When CuSe (P4/nmm) is calculated with r2SCAN, the near-Fermi-level density of states (DOS, window half-width ≈ 0.2 eV) is 0.661 states/eV per atom and the ⟨v_F⟩ is 4.855 10⁵ m/s.

When Pt2SiGe3 (Cm) (on the lattice of Sn2SiGe3) is calculated with revPBE, the near-Fermi-level density of states (DOS, window half-width ≈ 0.2 eV) is 0.536 states/eV per atom.

We ran LDA on La2Co3Cu3 (Pmmm) (under biaxial strain of +1.2% in the (001) plane) (remark: doubtful) and found that its near-Fermi-level density of states (DOS, window half-width ≈ 0.2 eV) is 0.654 states/eV per atom and its average in-plane stress (tensile positive) is 1.645 GPa.

When SrPb3 (Pm-3m) (-3% biaxial strain in the (001) plane) is calculated with r2SCAN (remark: doubtful), the near-Fermi-level density of states (DOS, window half-width ≈ 0.2 eV) is 0.413 states/eV per atom, the ⟨v_F⟩ is 5.314 10⁵ m/s and the strain-induced change in total energy is 10.33 meV per atom.

We ran PW91 on H-phase Ti2AlN (-2.4% (0001) biaxial strain, out-of-plane dimension fixed) and found that its near-Fermi-level density of states (DOS, window half-width ≈ 0.2 eV) is 0.455 states/eV per atom.

We ran LDA on Cd4SnSe4Te (R3m) and found that its near-Fermi-level density of states (DOS, window half-width ≈ 0.2 eV) is 0.149 states/eV per atom.

We ran PBE on Co3Ni3Cd2C2 (P4mm) (under biaxial strain of +0.5% in the (110) plane) and found that its near-Fermi-level density of states (DOS, window half-width ≈ 0.2 eV) is 0.786 states/eV per atom, its spin polarisation near the Fermi level is 12.22 %, its largest atomic spin magnetic moment is 0.380 Bohr magnetons, its strain-induced change in total energy is 0.500 meV per atom and its average in-plane stress (tensile positive) is 1.466 GPa.

When FeF2 (P42/mnm) is calculated with PBEsol (remark: not the ground state), the near-Fermi-level density of states (DOS, window half-width ≈ 0.2 eV) is 0.550 states/eV per atom, the spin polarisation near the Fermi level is -100 % and the largest atomic spin magnetic moment is 3.668 Bohr magnetons. In experiments on it, the ordered moment is 4.05 μB (rutile, powder, for Fe, neutron diffraction).

We ran PBEsol on NbMoAs4 (Cm) (uniaxial [010] strain of +1.2%) and found that its near-Fermi-level density of states (DOS, window half-width ≈ 0.2 eV) is 0.485 states/eV per atom, its strain-induced change in total energy is 1.357 meV per atom and its uniaxial tensile stress (negative in compression) is 1.873 GPa.

When ScVSi2 (Pmc2_1) is calculated with WC, the near-Fermi-level density of states (DOS, window half-width ≈ 0.2 eV) is 0.352 states/eV per atom.

When CoCu2Al (P4/mmm) is calculated with PBE, the near-Fermi-level density of states (DOS, window half-width ≈ 0.2 eV) is 0.899 states/eV per atom, the ⟨v_F⟩ is 2.603 10⁵ m/s, the spin polarisation near the Fermi level is -57.12 % and the largest atomic spin magnetic moment is 1.307 Bohr magnetons.

We ran LDA on a 2D sheet of SnTiSe4 and found that its near-Fermi-level density of states (DOS, window half-width ≈ 0.2 eV) is 0.209 states/eV per atom.

When ZrMoN2 (P-3m1) (under biaxial strain of +0.5% in the (0001) plane) is calculated with PBE (remark: doubtful), the near-Fermi-level density of states (DOS, window half-width ≈ 0.2 eV) is 0.349 states/eV per atom.

When AgZr2 (I4/mmm) is calculated with r2SCAN, the near-Fermi-level density of states (DOS, window half-width ≈ 0.2 eV) is 0.528 states/eV per atom and the ⟨v_F⟩ is 4.373 10⁵ m/s.

We ran r2SCAN on PtMn (P4/mmm) (remark: not the ground state) and found that its near-Fermi-level density of states (DOS, window half-width ≈ 0.2 eV) is 0.231 states/eV per atom, its ⟨v_F⟩ is 9.904 10⁵ m/s, its spin polarisation near the Fermi level is -3.78 %, its polycrystalline shear modulus in the Voigt-Reuss-Hill approximation is 81.37 GPa, its VRH-averaged elastic modulus E is 212.8 GPa and its elastic modulus C11 is 294.6 GPa.

When Ti5C2N3 (R-3m) (under biaxial strain of +1% in the (0001) plane) is calculated with PBE, the near-Fermi-level density of states (DOS, window half-width ≈ 0.2 eV) is 0.295 states/eV per atom.

When Hf3Zr2N5 (R-3m) (uniaxial [010] strain of -1.5%) is calculated with PBE, the near-Fermi-level density of states (DOS, window half-width ≈ 0.2 eV) is 0.316 states/eV per atom, the strain-induced change in total energy is 3.263 meV per atom and the uniaxial tensile stress (negative in compression) is -5.530 GPa.

We ran PBEsol on Fe3AlH (Pm-3m) (uniaxial [110] strain of -2.4%) and found that its near-Fermi-level density of states (DOS, window half-width ≈ 0.2 eV) is 0.715 states/eV per atom, its spin polarisation near the Fermi level is -82.26 %, its largest atomic spin magnetic moment is 1.866 Bohr magnetons, its strain-induced change in total energy is 3.844 meV per atom and its uniaxial tensile stress (negative in compression) is -5.684 GPa.

We ran PBE on NbTi3Si4 (Pmmm) and found that its near-Fermi-level density of states (DOS, window half-width ≈ 0.2 eV) is 0.618 states/eV per atom.

We ran PBEsol on HfNb2N3 (I4/mmm) (+0.5% biaxial strain in the (110) plane) and found that its near-Fermi-level density of states (DOS, window half-width ≈ 0.2 eV) is 0.413 states/eV per atom, its strain-induced change in total energy is 1.028 meV per atom and its average in-plane stress (tensile positive) is 3.212 GPa.

When PdAuAgIn (R-3m) is calculated with PBEsol, the near-Fermi-level density of states (DOS, window half-width ≈ 0.2 eV) is 0.310 states/eV per atom.

When Pt3PdGeSi3 (Pm) is calculated with LAK, the near-Fermi-level density of states (DOS, window half-width ≈ 0.2 eV) is 0.216 states/eV per atom.

When NiAs-type CrTe is calculated with PBEsol, the near-Fermi-level density of states (DOS, window half-width ≈ 0.2 eV) is 0.725 states/eV per atom, the ⟨v_F⟩ is 3.583 10⁵ m/s, the spin polarisation near the Fermi level is 38.77 % and the largest atomic spin magnetic moment is 3.263 Bohr magnetons. Experiment gives it an ordered moment of 2.45 μB (NiAs type, for Cr).

We ran PBEsol on LaRh3Ga2 (P6/mmm) (+2% (0001) biaxial strain, out-of-plane dimension fixed) (remark: doubtful: the k-mesh, or the interpolation on it, may be too coarse) and found that its near-Fermi-level density of states (DOS, window half-width ≈ 0.2 eV) is 0.586 states/eV per atom.

When TaCu (R-3m) (+2.25% (0001) biaxial strain, out-of-plane dimension fixed) is calculated with WC, the near-Fermi-level density of states (DOS, window half-width ≈ 0.2 eV) is 0.769 states/eV per atom and the ⟨v_F⟩ is 5.105 10⁵ m/s.

We ran PBEsol on PdCoOS (R3m) (remark: doubtful) and found that its near-Fermi-level density of states (DOS, window half-width ≈ 0.2 eV) is 0.402 states/eV per atom.

When InAlTe3 (P6_3/mmc) (at p = 2 GPa) is calculated with PBE (remark: doubtful), the near-Fermi-level density of states (DOS, window half-width ≈ 0.2 eV) is 0.126 states/eV per atom.

When CaMn2Sb2 (P-3m1) (under biaxial strain of -2.4% in the (0001) plane) is calculated with PBEsol (remark: doubtful), the near-Fermi-level density of states (DOS, window half-width ≈ 0.2 eV) is 0.392 states/eV per atom.

We ran PBEsol on RuRhTi2 (P4/mmm) and found that its near-Fermi-level density of states (DOS, window half-width ≈ 0.2 eV) is 0.767 states/eV per atom and its ⟨v_F⟩ is 3.877 10⁵ m/s.

We ran r2SCAN on Pb2SnTaO6 (P4/mmm) and found that its near-Fermi-level density of states (DOS, window half-width ≈ 0.2 eV) is 0.288 states/eV per atom.

We ran rev-vdW-DF2 on Bi2AsTe3 (P-3m1) (remark: doubtful: the k-mesh, or the interpolation on it, may be too coarse) and found that its near-Fermi-level density of states (DOS, window half-width ≈ 0.2 eV) is 0.793 states/eV per atom.

When cubic perovskite SrRuO3 is calculated with PBE, the near-Fermi-level density of states (DOS, window half-width ≈ 0.2 eV) is 0.466 states/eV per atom, the spin polarisation near the Fermi level is -1.09 % and the largest atomic spin magnetic moment is 1.238 Bohr magnetons. Experimentally, SrRuO3 (Pnma) has an ordered moment of 1.4 μB (for Ru, at a low temperature, by neutron diffraction, on a powder).